Simulation summary

Formula; Symmetry; Case; measured; Functional; Result
TiGe; P4/mmm; -; -; OFR2; mean atomic volume 15.5 Å³/atom
KBiSe2; R3m; at 3 GPa; KBiSe2 (R-3m) at ambient pressure: volume 30.22 Å³/atom (298 K, diffraction); GGA-PBEsol; mean atomic volume 27.9 Å³/atom
CsBaBr3; R-3c; -; -; GGA-PBEsol; formation energy per atom -2.15 eV per atom
KNaZnTe2; I-4m2; -; -; r²SCAN; mean atomic volume 31.5 Å³/atom